Within GGA-PBEsol, cubic Ce₃GaN in Pm3̄m (remark: without LO-TO splitting) is found to have a maximum zone-center phonon frequency (no LO-TO splitting) of 417 cm-1. orthorhombic CrIr₅ in Cmmm (on the lattice of CrCu5) was studied in MACE-MPA-0 (machine-learned potential) (remark: without LO-TO splitting), where its maximum zone-center phonon frequency (no LO-TO splitting) equals 311 cm-1. Within r2SCAN meta-GGA, tetragonal ZrVSi in P4/nmm (remark: without LO-TO splitting) is found to have a maximum zone-center phonon frequency (no LO-TO splitting) of 383 cm-1. stannite Cu₂HgGeTe₄ was studied in r2SCAN meta-GGA (remark: without LO-TO splitting), where its maximum zone-center phonon frequency (no LO-TO splitting) equals 221 cm-1. tetragonal Ba₃Lu₂O₇ in I4/mmm (at 12 GPa) was studied in r2SCAN meta-GGA (remark: without LO-TO splitting), where its maximum zone-center phonon frequency (no LO-TO splitting) equals 635 cm-1. Within GGA-PBEsol, rhombohedral HYSe₂ in R3m (remark: without LO-TO splitting) is found to have a maximum zone-center phonon frequency (no LO-TO splitting) of 1043 cm-1. orthorhombic Ba₃Mn₂O₅ in Immm (on the lattice of Ba3Cu2O5) was studied in r2SCAN meta-GGA (remark: without LO-TO splitting), where its maximum zone-center phonon frequency (no LO-TO splitting) equals 532 cm-1. In the lab, unstrained CuGaO2 (rhombohedral delafossite, R-3m) shows a highest zone-centre phonon of 729 cm⁻¹ (Raman spectroscopy). Within DFT-LDA, delafossite copper(I) gallium oxide in R3̄m (+1% biaxial strain in the (10-10) plane, other dimensions held) (remark: without LO-TO splitting) is found to have a maximum zone-center phonon frequency (no LO-TO splitting) of 714 cm-1. Within PET-MAD-S 1.6 (machine-learned potential), orthorhombic TaAl in Cmcm (remark: without LO-TO splitting) is found to have a maximum zone-center phonon frequency (no LO-TO splitting) of 417 cm-1. Within GGA-PBEsol, tetragonal Li₄HfS₄ in I4̄2m (remark: without LO-TO splitting) is found to have a maximum zone-center phonon frequency (no LO-TO splitting) of 449 cm-1. tetragonal Ba₂ZnAl₇ in P4̄m2 was studied in SevenNet-0 (machine-learned potential) (remark: without LO-TO splitting), where its maximum zone-center phonon frequency (no LO-TO splitting) equals 263 cm-1. tetragonal Ta₂NbGa₂ in P4/mbm was studied in PET-OMAD-S (machine-learned potential) (remark: without LO-TO splitting), where its maximum zone-center phonon frequency (no LO-TO splitting) equals 303 cm-1.